DFT results

formula & symmetry & functional & V/N [Å³/atom] & experimental value \\
\hline
CeB4 & P4/mbm & DFT-LDA & 10.1 & volume 10.64 Å³/atom (diffraction) \\
GdAgGe & P$\bar{6}$2m & vdW-DF3-opt2 & 20.9 & volume 20.92 Å³/atom (diffraction) \\
stibnite (Sb$_{2}$S$_{3}$) & - & AM05 & 24.7 & volume 24.36 Å³/atom (diffraction) \\
CaIrO3 & Cmcm & r²SCAN, at 300 K with vibrations & 11.4 & volume 11.31 Å³/atom (293 K, diffraction) \\
stannite Cu$_{2}$CoSnS$_{4}$ & - & optB86b-vdW & 19.2 & volume 19.63 Å³/atom (diffraction) \\
EuZnGeS$_{4}$ & Fddd & r²SCAN+D4 & 22.4 & volume 23.04 Å³/atom (296 K, diffraction) \\
GdB6 & Pm-3m & rVV10 & 10.0 & volume 9.93 Å³/atom (diffraction) \\
fluorite-type HgF$_{2}$ & - & revTPSS & 14.4 & volume 14.17 Å³/atom (diffraction) \\
Cs2In2(Te4O10)(TeO3)2 & P-1 & optB86b-vdW & 17.9 & volume 17.95 Å³/atom (298 K, diffraction) \\
tetragonal AuBr$_3$Cs perovskite & I4/mmm & r2SCAN meta-GGA & 34.9 & - \\
TlInP2Se6 & P-1 & optB88-vdW & 27.2 & volume 26.06 Å³/atom (175 K, diffraction) \\
orthorhombic GeS & Pnma & rVV10 & 22.1 & volume 20.48 Å³/atom (diffraction) \\
NaCl-type KI & - & DFT (PBEsol) & 43.0 & volume 44.09 Å³/atom (diffraction) \\
CrOCl & Pmmn & rVV10 & 15.9 & - \\
ferroelectric Sn$_{2}$P$_{2}$S$_{6}$ & - & rev-vdW-DF2 & 22.9 & volume 22.86 Å³/atom (diffraction) \\
rock-salt ThC & Fm$\bar{3}$m & PET-MAD (a learned potential that was trained on r²SCAN), at its own relaxed structure and not DFT's & 18.4 & - \\
V$_{2}$CAs MAX phase & - & DFT (PBE) & 11.9 & - \\
CeSi & Pnma & PBE+D3 & 22.3 & volume 24.42 Å³/atom (diffraction) \\
helvine (Be$_{3}$Mn$_{4}$Si$_{3}$O$_{12}$S) & - & vdW-DF3-opt2 & 12.2 & volume 12.14 Å³/atom (diffraction) \\
Fe2SiO4 & Pnma & r²SCAN0 & 10.8 & volume 10.91 Å³/atom (77 K, diffraction) \\
WAl$_{4}$ & Cm & r²SCANh & 15.8 & - \\
C15 ZrMo$_{2}$ & - & r²SCAN-L & 18.3 & volume 18.36 Å³/atom (diffraction) \\
L21 Ni$_{2}$HfAl & - & DFT (PBEsol) & 13.7 & - \\
Eu$_{9}$MgB$_{20}$O$_{41}$S$_{2}$ & P6$_{3}$/m & r²SCAN+D4 & 10.1 & - \\